{"formula": "orthorhombic sodium thallium zinc fluoride NaTlZn2F6", "sg": "No. 25", "xc": "SCAN", "remark": "doubtful", "hole mass (harmonic mean over directions) [m_e]": 1.579}
{"formula": "rhombohedral lithium niobium bismuth oxide Li2NbBiO6", "sg": "No. 148", "case": "-3% biaxial strain in the (11-20) plane, other dimensions held", "xc": "DFT (PBEsol)", "mean distance to the nearest neighbour [Å]": 1.905, "shortest distance from O to its first shell of neighbours [Å]": 1.874, "longest distance from O to its first shell of neighbours [Å]": 2.082}
{"formula": "2H-SiC", "sg": "P63mc", "case": "-1.5% biaxial strain in the (0001) plane", "xc": "PET-OMat-S (machine-learned potential)", "volume [Å³/atom]": 10.2, "observed": "unstrained SiC (P63mc): volume 10.34 Å³/atom (diffraction)"}
{"formula": "hexagonal WPH", "sg": "No. 187", "case": "on the lattice of WPF", "xc": "rev-vdW-DF2", "mean distance to the nearest neighbour [Å]": 2.261, "mean distance from the H site to its 3 nearest neighbours [Å]": 1.989}